Computed values

In experiments on Mg2SiO4 (spinel, Fd-3m) at ambient pressure, the highest zone-centre phonon is 837 cm⁻¹ (powder, micro-Raman). Within r2SCAN meta-GGA, tetragonal magnesium orthosilicate [I-42d] (at 6 GPa) (remark: without LO-TO splitting) is found to have a highest phonon wavenumber at q = 0 (without LO–TO splitting) of 982 1/cm.
Within r2SCAN meta-GGA, orthorhombic Ag3S2Te2V [Cmm2] is found to have a mass density of 4.902 g/cm³, an average distance from each atom to its closest neighbor of 2.428 Å, a cell parameter a of 8.321 Å, a b lattice parameter of 9.172 Å, a lattice parameter c of 6.159 Å and an Ag-site bond length averaged over the 6 nearest neighbours of 2.774 Å.